PET-OMat-S (machine-learned potential) predicts that lanthanum scandium aluminum oxide (La2ScAlO6) (I4/m, tetragonal) has a lowest zone-centre optic mode frequency (negative when imaginary) of -113.2 1/cm.
rSCAN predicts that lead zinc telluride (PbZnTe2) (R-3m, rhombohedral) (using the PbCdTe2 cell parameters) (remark: doubtful) has a near-Fermi-level density of states (DOS, window half-width ≈ 0.2 eV) of 0.086 states/eV per atom.
r2SCAN gives In6N5P (Cm) a unit cell dimension a of 13.46 Å, a cell parameter along the b axis of 3.641 Å, a unit-cell edge length c of 8.665 Å, a ρ_calc of 6.399 g/cc, a mean nearest-neighbour distance of 2.197 Å and a conventional-cell β of 105.0 deg.
rev-vdW-DF2 predicts that ordered W0.75Mo0.25SeTe (Pm, monoclinic) (+1.2% strain applied along the [100] axis) has a calculated band-gap energy of 0.80 eV.
vdW-DF-cx predicts that ordered SnS1.25Se0.75 (Pm, monoclinic) (using the Mo4S5Se3 cell parameters) has a near-Fermi-level density of states (DOS, window half-width ≈ 0.4 eV) of 0.361 states/eV per atom.
PBE gives ordered HgS0.5Te0.5 (R3m, rhombohedral) an average volume per atom of 32.1 Å³ per atom.
PBEsol predicts that BeSeO4 (I-4) has an electron effective mass of 0.77 m_e.
PBEsol predicts that lanthanum bismuth indium oxide (LaBiIn2O6) (P-3m1, trigonal) (under biaxial strain of -2.4% in the (0001) plane) has an electron effective mass of 0.50 m_e.
PBE gives Al2TeO6 (Cmmm, orthorhombic) a ΔE_f of -1.99 eV atom⁻¹.
When unstrained Al2O3 (α (corundum), R-3c) is measured, the band gap is 9.0 eV (approximate value). revTPSS predicts that aluminum oxide (Al2O3) (R3m, rhombohedral) (under biaxial strain of +1.5% in the (0001) plane) has a calculated band-gap energy of 3.84 eV.
PBE+D3(BJ) gives BiSbS3 (Cm) a ΔE_f of -0.38 eV atom⁻¹.
TPSS gives ordered Sn0.5Ge0.5S2 (Cmmm, orthorhombic) a near-Fermi-level density of states (DOS, window half-width ≈ 0.2 eV) of 0.137 states/eV per atom.
r2SCAN predicts that V4Mn2O9F3 (Amm2, orthorhombic) has a net spin moment of 0.72 μB per atom.
PBEsol gives calcium tungsten oxide (Ca3WO6) (R-3, rhombohedral) (under biaxial strain of +2% in the (0001) plane) an E_strained − E_unstrained of 5.696 meV atom⁻¹ and a direction-averaged in-plane stress σ_ip (positive for tension) of 3.555 GPa.
rSCAN gives chromium manganese aluminum nitride (CrMn2AlN) (P4/mmm, tetragonal) (remark: doubtful: it includes the strain energy of another functional's geometry) a ΔE_f of -0.25 eV atom⁻¹.
PBE predicts that wurtzite BP has a hole effective mass m_h* harmonically averaged over directions of 0.363 m_e.
PW91 gives hafnium zirconium carbide (Hf2ZrC3) (P-3m1, trigonal) a near-Fermi-level density of states (DOS, window half-width ≈ 0.2 eV) of 0.142 states/eV per atom.
WC predicts that NaCl-type WN (remark: doubtful: it includes the strain energy of another functional's geometry) has an energy difference ΔE with respect to the wurtzite phase of 325.0 meV atom⁻¹.
PBEsol gives ordered Ge0.5Si0.5O2 (P-6m2, hexagonal) a ΔE_f of -2.18 eV atom⁻¹.
LDA predicts that GeSb2Se4 (I-4m2, tetragonal) has an average volume per atom of 25.0 Å³ per atom.
rVV10 gives ordered PtGe0.5Si0.5 (Pmc2_1, orthorhombic) (+0.8% strain applied along the [100] axis) a near-Fermi-level density of states (DOS, window half-width ≈ 0.2 eV) of 0.237 states/eV per atom.
PBEsol gives Pb5C4Ge (P3m1) a ρ_calc of 9.287 g/cc, a mean nearest-neighbour distance of 2.335 Å, a unit cell dimension a of 3.816 Å, a unit-cell edge length c of 16.40 Å and a mean first-shell distance at the Pb site of 2.314 Å.
HSEsol gives a sheet of SnPtS2Se2 (-1.2% biaxial strain in its plane) (remark: doubtful) an ionization potential of 6.46 eV.
As measured, GaSb (F-43m) has a shear modulus of 34.2 GPa (isotropic average of measured elastic constants), a Young's modulus of 88 GPa (zincblende, isotropic polycrystal average), a C11 of 88.39 GPa (298 K, ultrasonic wave velocities), a C12 of 40.4 GPa (single crystal, 298 K, adiabatic), a C44 of 43.2 GPa (cubic) and a Poisson's ratio of 0.31 (zincblende). PET-OMat-S (machine-learned potential) predicts that zinc-blende GaSb (F-43m, cubic) has a Hill-averaged shear modulus G_H of 30.07 GPa, an E_VRH of 73.96 GPa, a C11 of 74.12 GPa, a C12 of 31.41 GPa, a C44 of 37.81 GPa and an isotropic Poisson ratio (VRH) of 0.230.
As measured, TiO2 (I41/amd) has a static permittivity of 31 (anatase, 298 K, at 1 MHz). PBEsol predicts that anatase (TiO2) has a static relative permittivity of 48.4.
r2SCAN gives lead niobium oxide (PbNbO3) (Pm-3m, cubic) a near-Fermi-level density of states (DOS, window half-width ≈ 0.2 eV) of 0.395 states/eV per atom.
PBEsol gives VOs2Al (Fm-3m) an average volume per atom of 13.4 Å³ per atom.
MACE-MPA-0 (machine-learned potential) gives aluminum indium nitride (Al2InN3) (Cmc2_1, orthorhombic) (under biaxial strain of +1.5% in the (001) plane) (remark: without LO-TO splitting) a highest Γ-point phonon frequency of 680 1/cm.
LDA predicts that indium aluminum oxide (InAlO3) (R3m, rhombohedral) (under biaxial strain of -0.75% in the (10-10) plane) has a calculated band-gap energy of 1.97 eV.
In experiments on AlSb (F-43m), the static permittivity is 12.04. PBE gives AlSb (F-43m) (remark: doubtful) a static relative permittivity of 13.3.
PBEsol gives ordered Mg0.5Zn0.5O (P3m1, trigonal) (under biaxial strain of -1% in the (0001) plane) a hole effective mass m_h* harmonically averaged over directions of 0.857 m_e, an E_strained − E_unstrained of 1.632 meV atom⁻¹ and a direction-averaged in-plane stress σ_ip (positive for tension) of -2.096 GPa.
LDA gives ZnHgTe2 (P-4m2) (+0.5% biaxial strain in the (001) plane) an E_strained − E_unstrained of 0.235 meV atom⁻¹ and a direction-averaged in-plane stress σ_ip (positive for tension) of 0.250 GPa.